Computed values

Crystal, Symmetry, System, Functional, Remark, Result, observed
Al4FeGd (120), P21/m, -, DFT-r2SCAN, -, surface energy γ 1.3 J/m2, -
α-Zn2V2O7, C2/c, -, DFT-r2SCAN, -, cell volume per atom 13 Å3/atom, Zn2V2O7 (C2/m): volume = 12.71 Å³/atom (diffraction)
C3Mo2Zr2, R-3m, -, DFT-r2SCAN, -, elastic shear modulus 130 GPa; Young's modulus E 333 GPa, -
skutterudite cobalt triarsenide (100), -, no spin, r²SCAN+rVV10, -, surface energy γ 1.4 J/m2, -
potassium aurate, Pmmm, -, DFT-HSE06, -, computed bandgap energy 2.9 eV, -
cubic quadruple perovskite Mn7NdO12, -, -, "PBEsol+DMFT at 600 K, paramagnetic", 4f moments left out; 4f levels left out, highest DMFT-calculated instantaneous local moment along the quantization axis 4.03 Bohr magnetons; largest long-lived local moment along one axis in paramagnetic DMFT 3.95 Bohr magnetons; gap in the paramagnetic DMFT spectral function 0.0 eV, -
BaF6Zn2, P-31m, -, DFT-r2SCAN, -, elastic shear modulus 22 GPa; Young's modulus E 59 GPa, -
Al3IrZr2 (01-15), R-3m, -, DFT-r2SCAN, -, surface energy γ 2.1 J/m2, -